Calculated properties

formula, space group, system, theory, volume [Å³ per atom], experiment
PbOs, P213, -, PET-MAD-S 1.6 (machine-learned potential), 18.9, -
ReGe2, I4/mmm, -, optB86b-vdW, 15.3, -
ordered HfSe1.75Te0.25, Pm, -, PBE+D3(BJ), 24.8, -
ordered Ga0.4Al0.6P0.4As0.6, R3m, -, GGA-PBE, 22.5, -
Au3Ag3Sn2, P4mm, at 10 GPa, PET-OMat-S (machine-learned potential), 18.1, -
CuCo, C2/m, -, MACE-MPA-0 (machine-learned potential), 11.5, -
SnGa2Cd3O8, Cm, ε_biax = -1.2% in the (001) plane, LDA, 12.4, -
YInNi2O6, R3, -, PET-OMat-S (machine-learned potential), 11.2, -
Ru2Si, Pnma, -, GGA-PBEsol, 12.9, -
PdPb2O3, Immm, -, MACE-MPA-0 (machine-learned potential), 16.1, -
ordered Ge1.5Si1.5N4, P-6, ε_biax = +0.8% in the (11-20) plane, GGA-PBE, 11.8, -
A15 AuNb3, -, -, GGA-PBEsol, 17.3, volume = 17.56 Å³/atom (diffraction)
Ti2Sr2O3Se3, Cmmm, -, GGA-PBE, 18.7, -
R8 germanium, -, -, GGA-PBEsol, 20.6, "Ge (Fd-3m): volume = 22.63 Å³/atom (298 K, diffraction)"
Pt5Rh3, I4/mmm, -0.5% biaxial strain in the (001) plane, PET-OMat-S (machine-learned potential), 15.0, -
AlSc2N3, P-3m1, +0.8% uniaxial strain parallel to [0001], CHGNet 0.3.0+D3(BJ) (machine-learned potential), 10.2, -